{"formula": "Heusler TiCo2Sn", "sg": "Fm-3m", "xc": "PBEsol", "computed energy band gap [eV]": 0.00}
{"formula": "rutile titanium dioxide", "sg": "P42/mnm, no. 136", "case": "(100) facet, film thickness 13.8 Å", "xc": "LAK", "E_vac − E_CBM [eV]": 5.35, "observed": "TiO2 (rutile, P42/mnm): electron affinity 3.9 eV (approximate)"}
{"formula": "rhombohedral In4P2AsSb", "sg": "R3m, no. 160", "xc": "SevenNet-0 (machine-learned potential)", "Hill-averaged shear modulus G_H [GPa]": 15.57, "Young's modulus (Voigt–Reuss–Hill average) [GPa]": 41.61, "elastic stiffness constant C11 [GPa]": 63.64, "elastic stiffness constant C12 [GPa]": 30.56, "elastic stiffness constant C13 [GPa]": 29.99, "elastic stiffness constant C33 [GPa]": 72.17}
{"formula": "Na4MgTe2Cl2", "sg": "I4/mmm", "xc": "LDA", "average high-frequency dielectric constant": 4.678}
{"formula": "rhombohedral IGZO", "sg": "R3m, no. 160", "xc": "WC", "computed widest gap in the density of states around E_F [eV]": 1.151, "computed gap between the highest occupied and lowest unoccupied levels [eV]": 1.151, "observed": "InGaZnO4 (R-3m): band gap 3.27 eV (powder, optical gap)"}
{"formula": "GeO2", "sg": "P6422", "xc": "HSE06", "computed energy band gap [eV]": 4.92, "observed": "GeO2 (rutile, P42/mnm): band gap 4.68 eV (10 K, optical absorption)"}
{"formula": "SnGeS2Se2", "sg": "Pm", "xc": "PBE+D3(BJ)", "volume [Å3/atom]": 22.3}
{"formula": "MnP-type FeP", "sg": "Pnma", "case": "(100) surface, 7.6 Å film", "xc": "PBEsol", "remark": "not the ground state", "magnetic moment [μB per atom]": 0.45}
{"formula": "cadmium chloride", "case": "neutral Cd vacancy defect (Vac_Cd) in a sheet, supercell of 36 atoms", "xc": "PBE", "z_max − z_min of the atomic positions [angstrom]": 2.973, "average nearest-neighbor outward relaxation at the defect site [angstrom]": 0.143, "max. displacement of host atoms [angstrom]": 0.147}
{"formula": "rhombohedral yttrium monochloride", "sg": "R-3m, no. 166", "case": "ultrathin sheet, 2-layer stack", "xc": "PBE+D3(BJ)", "mean distance to the closest neighbouring atom [angstrom]": 2.763, "z_max − z_min of the atomic positions [angstrom]": 15.72, "average layer-to-layer distance [angstrom]": 9.355}
{"formula": "orthorhombic Cr3LiO8", "sg": "Pnnm, no. 58", "case": "Be replacing Li (Be_Li), on 1 of 4 sublattice sites", "xc": "PBEsol", "remark": "not the ground state; doubtful: the moment doesn't fit the electron count, so bands are partly filled on this k-mesh", "total magnetization of the cell [μB]": 12.88, "largest atomic spin magnetic moment [μB]": 2.082}
{"formula": "CrMoCN", "sg": "P-6m2", "case": "O substituting for C, 1 in 8", "xc": "r2SCAN", "substitution energy [eV]": -2.31}
{"formula": "orthorhombic Ta3HfSe7O", "sg": "Pmm2, no. 25", "xc": "PBE", "remark": "doubtful: it includes the strain energy of another functional's geometry", "excess enthalpy over a mechanical mixture of Pmmm HfTa3O8 and Pmmm HfTa3Se8 [meV/atom]": 57.67}
{"formula": "SnGe", "case": "(100) film, about 11 Å thick, with Pb for the outermost Sn", "xc": "PBEsol", "E_vac − E_F [eV]": 3.99}
{"formula": "trigonal ordered InP0.5As0.5", "sg": "P3m1, no. 156", "case": "(11-20) facet, film thickness 6.3 Å", "xc": "revPBE", "E_vac − E_CBM [eV]": 3.97}
{"formula": "orthorhombic tantalum pentoxide", "sg": "Pmmn, no. 59", "case": "(010) facet, film thickness 6.6 Å", "xc": "PBEsol", "computed energy band gap [eV]": 1.75, "observed": "bulk Ta2O5 (Amm2): band gap 4.0 eV (powder, diffuse reflectance)"}